According to r²SCAN, orthorhombic W2CoPt (#25) (at a pressure of 4 GPa) has a maximum first-shell bond length around cobalt of 2.795 Å and a volume change of -1.254 %.
According to r²SCAN+SOC, a sheet of In2TeSe (+1.5% biaxial strain in its plane) has an E_strain of 3.373 meV per atom and a mean in-plane 2D stress (positive = tensile) of 0.918 N/m.
At the HSE level, monoclinic ordered CsSnCl1.5Br1.5 (#8) shows a calculated band gap of 0.4 eV. Experimentally, CsSnCl1.5Br1.5 (alloy, Pm-3m) has a band gap of 2.26 eV (diffuse reflectance).
According to PET-OMat-S (machine-learned potential), NiAs (P63/mmc) (started as wurtzite) has a volume per atom of 17 Å³ per atom. As measured, NiAs (Cmc21) has a volume of 14.27 Å³/atom (diffraction).